Calculated properties

Q: What does r²SCAN+D3(BJ) give for Ga4SSe3 [P3m1, No. 156]?
A: The lattice constant a is 3.710 Å, the lattice constant c is 15.93 Å, the density is 4.792 g/cm³ and the mean distance to the nearest neighbour is 2.419 Å.

Q: What does DFT (PBE) give for Pd5CdAs [P4/mmm] (-0.75% uniaxial strain along [001])?
A: The lattice constant a is 4.061 Å, the lattice constant c is 7.034 Å, the density is 10.30 g/cm³, the mean distance to the nearest neighbour is 2.613 Å, the shortest distance from Pd to its first shell of neighbours is 2.510 Å and the longest distance from Pd to its first shell of neighbours is 2.879 Å.
As measured, unstrained Pd5CdAs (P4/mmm) has a = 3.976, c = 6.987 Å (powder XRD).

Task: estimate the DFT (PBE) result for InGa3Sb4 [R3m].
Answer: lattice constant a 4.473 Å, lattice constant c 43.81 Å, density 5.322 g/cm³ and mean distance to the nearest neighbour 2.709 Å

Task: estimate the SevenNet-0+D3(BJ) (machine-learned potential) result for chalcopyrite magnesium silicon nitride.
Answer: formation energy -1.32 eV per atom